DFT results

crystal  space group  method  compression modulus [GPa]  measured
KBiO2  No. 15  r2SCAN+rVV10  38  -
Cs2SmReN4  No. 11  r2SCAN  48  -
NaSn2S4  No. 166  r2SCAN  29  -
vanadium disilicide  No. 139  PBEsol  186  VSi2 (P6222): bulk modulus = 167.2 GPa (single crystal, Hill average of measured single-crystal elastic constants)
AgIn2AsS2  Cmc21  r2SCAN  56  -
tau-manganese aluminum  No. 123  r2SCAN  97  -
iron orthosilicate  No. 62  r2SCAN+U  138  bulk modulus = 134 GPa (fayalite)
Cs2CaP2O6  No. 166  r2SCAN+rVV10  72  -
PbBi8Se  No. 44  r2SCAN+rVV10  36  -
Ge5AsTe4  No. 139  r2SCAN+rVV10  49  -
Mo2SiS6  No. 164  r2SCAN+rVV10  54  -
La2ZrSe5  No. 62  r2SCAN+rVV10  71  -